DFT results

SnO2 (stannic oxide) (space group P3221, No. 154) by LDA+U -> calculated minimum vertical band gap 1.713 eV [experiment: SnO2 (P42/mnm): band gap = 3.5 eV (approximate)]
BaPbSn2O6 (space group Amm2), -4.5% biaxial strain in the (100) plane by GW (G0W0 from PBE) -> calculated minimum vertical band gap 3.928 eV
rock-salt SrTe (space group Fm-3m), -3.6% biaxial strain in the (111) plane, other dimensions held by GW (G0W0 from PBE) -> calculated minimum vertical band gap 3.230 eV [experiment: unstrained SrTe (Fm-3m): smallest direct gap = 3.6 eV (optical spectroscopy)]
GeSi2N4 (space group Cc), +1% biaxial strain in the (010) plane by HSE06@PBE -> calculated minimum vertical band gap 4.542 eV
t-zirconium oxide, (001) plane strained biaxially by +3.6%, remaining dimensions unchanged by GW (G0W0 from LDA) -> calculated minimum vertical band gap 5.155 eV [experiment: ZrO2 (tetragonal, P42/nmc): smallest direct gap = 5.87 eV (film, nanostructure, 5 nm layers in Al2O3 nanolaminate, Al2O3 absorption subtracted, optical transmission and reflection)]
ordered Cd0.25Zn0.75Te (space group R3m, No. 160) by r2SCAN0 -> calculated minimum vertical band gap 2.577 eV
SnZn3O4 (space group Imm2, No. 44) by r2SCAN -> calculated minimum vertical band gap 2.207 eV
Ge3P4 (space group P31c, No. 159) by PBEsol0 -> calculated minimum vertical band gap 1.399 eV
BaPbZr2O6 (space group Pmm2, No. 25) by HSE06 -> calculated minimum vertical band gap 4.907 eV
Y2ScAlO6 (space group P-6m2, No. 187), +1% (0001) biaxial strain by r2SCAN -> calculated minimum vertical band gap 3.662 eV
NaCaBO3 (space group C2/c) by HSE06@PBE -> calculated minimum vertical band gap 5.062 eV
B4P3N (space group P-43m, No. 215) by LDA -> calculated minimum vertical band gap 0.587 eV
wurtzite AlAs (space group P63mc), -2.4% uniaxial strain along [11-20] by PW91 -> calculated minimum vertical band gap 1.822 eV [experiment: unstrained AlAs (F-43m): smallest direct gap = 3.13 eV (Gamma-Gamma)]
PbAs2S4 (space group Pnma, No. 62) by PBE -> calculated minimum vertical band gap 0.934 eV
InGaO3 II, +1.5% axial strain along [0001] at fixed cross-section by PBE -> calculated minimum vertical band gap 1.321 eV [experiment: unstrained InGaO3 (β-Ga2O3 type, C2/m): band gap = 3.3 eV (approximate)]
ordered Mg0.75Zn0.25Se (space group P3m1, No. 156), lattice parameters set to Cd3ZnSe4 values by HSE06 -> calculated minimum vertical band gap 2.803 eV
antifluorite magnesium germanide (space group Fm-3m, No. 225), pressurized to 1 GPa by HSE06 -> calculated minimum vertical band gap 1.942 eV [experiment: Mg2Ge (antifluorite, Fm-3m) at ambient pressure: smallest direct gap = 1.64 eV (E0 transition at k = 0, tentative assignment, electroreflectance)]
rutile germanium oxide (space group P42/mnm, No. 136), -4.5% [001] uniaxial strain by PBE (remark: doubtful) -> calculated minimum vertical band gap 1.917 eV [experiment: unstrained GeO2 (rutile, P42/mnm): band gap = 4.68 eV (10 K, optical absorption)]
AuHO2, isolated sheet by PBEsol+D4 -> calculated minimum vertical band gap 1.961 eV
Cs5LiS6 (space group Amm2, No. 38) by HSE06@PBE -> calculated minimum vertical band gap 2.496 eV
WMoTe4 (space group P-6m2) by rSCAN -> calculated minimum vertical band gap 0.963 eV
NaNbO3 (space group P4mm) by HSE06 -> calculated minimum vertical band gap 4.042 eV [experiment: NaNbO3 (Pbcm): smallest direct gap = 4.45 eV (295 K, spectroscopic ellipsometry)]
InGaSSe, sheet, +2% uniaxial strain along a shortest lattice vector, other dimensions held by HSE03 -> calculated minimum vertical band gap 1.945 eV
InPO3 (space group R3m), +1.5% uniaxial strain along [11-20] by HSE06@PBE -> calculated minimum vertical band gap 2.067 eV